{"compound": "chalcopyrite GaAgTe2", "method": "revTPSS", "remark": "without LO-TO splitting", "highest Γ-point phonon frequency [cm⁻¹]": 198}
{"compound": "rhombohedral Sb2Te3", "space_group": "R-3m", "method": "LDA", "lattice parameter a [Å]": 4.245, "c [Å]": 29.534, "measured": "a = 4.26 Å (rhombohedral tetradymite type)"}